First-principles data

| Compound | Space group | System | Functional | Remark | Calculated band gap [eV] | experiment |
|---|---|---|---|---|---|---|
| AsP3 | Cm | - | DFT-LDA | - | 0.00 | - |
| MoPt | Pmma | (100) surface, 11.3 Å film | DFT (PBEsol) | - | 0.00 | - |
| Cu3Sn | P6_3/mmc | (0001) surface plane, film thickness 8.5 Å | PBE+D3(BJ) | - | 0.00 | bulk Cu3Sn (phase not stated): band gap = 0 eV (a metal, no gap) |
| HfSnTeSSe2 | - | sheet | DFT-LDA | - | 0.00 | - |
| ordered LiBiSe1.5S0.5 | Imm2 | - | RPBE | - | 0.53 | - |
| O3-NaCoO2 | - | - | HSE03 | - | 3.73 | - |
| bcc In | - | (111) surface plane, film thickness 10.7 Å | SCAN | - | 0.00 | bulk In (phase not stated): band gap = 0 eV (a metal, no gap) |
| CsI3 | Pnma | (001) surface, 15.7 Å film | hybrid DFT (HSE06) | - | 2.83 | bulk CsI3 (Pnma): band gap = 1.79 eV (single crystal) |
| CdCl2 | R-3m | 2D slab, 2-layer slab | HSE06@PBE | - | 5.11 | bulk CdCl2 (R-3m): band gap = 6.4 eV (single crystal, near-normal-incidence reflectance) |
| rhombohedral Bi | R-3m | (11-20) surface, 6.9 Å film | DFT (PBE) | - | 0.16 | bulk Bi (R-3m): smallest direct gap = 0.01 eV (0 K, L-point gap of a semimetal, indirect band overlap) |
| InGaAs2 | P3m1 | (11-20) surface, 4.1 Å film | hybrid DFT (HSE06) | - | 2.43 | bulk Ga0.5In0.5As (alloy, F-43m): band gap = 0.75 eV |
| ordered Zr0.5Hf0.5O2 | P2_1/m | (010) surface plane, film thickness 3.4 Å | DFT (PBE) | - | 4.40 | - |
| InAl2P3 | Imm2 | - | HSE06@PBE | - | 2.23 | - |
| SiC | R3m | (11-20) surface, 4.6 Å film | hybrid DFT (HSE06) | doubtful: the step to a band edge, which was taken from another method's bands, may not hold here | 0.00 | bulk SiC (4H, P63mc): band gap = 3.23 eV (indirect) |
| cinnabar-type HgSe | P3_121 | (10-10) surface plane, film thickness 13.5 Å | DFT (PBEsol) | - | 0.88 | bulk HgSe (F-43m): band gap = 0.0 eV (zero-gap material) |
| Ga2AlN3 | Imm2 | (010) surface plane, film thickness 19.1 Å | HSE06@PBE | - | 3.29 | Ga2AlN3 (alloy, P63mc): band gap = 4.09 eV (film, photoluminescence peak) |
| InScNBi | P3m1 | (11-20) surface plane, film thickness 3.6 Å | PW91 | - | 0.00 | - |
| ordered SrHf0.5Zr0.5O3 | I4/m | (100) surface plane, film thickness 8.6 Å | hybrid DFT (HSE06) | - | 5.07 | - |
| Sb2SeS2 | Pnma | - | r2SCAN+D3(BJ) | - | 1.13 | Sb2SeS2 (alloy, Pnma): band gap = 1.42 eV (film, optical transmission) |
| PtOS | P3m1 | - | rVV10 | - | 0.60 | - |
| TiTaN | Cmmm | (100) surface plane, film thickness 14.0 Å | DFT (PBE) | - | 0.00 | - |
| KLuF4 | R-3m | (11-20) surface, 3.9 Å film | DFT (PBEsol) | doubtful | 5.83 | - |
| Si | - | (111) surface plane, 9.5 Å film with H-terminated surfaces | HSEsol | - | 1.73 | bulk Si (diamond, Fd-3m): band gap = 1.11 eV (298 K) |
| Cu3Au-type ZrIr3 | - | (111) surface plane, film thickness 6.9 Å | DFT (PBE) | - | 0.00 | - |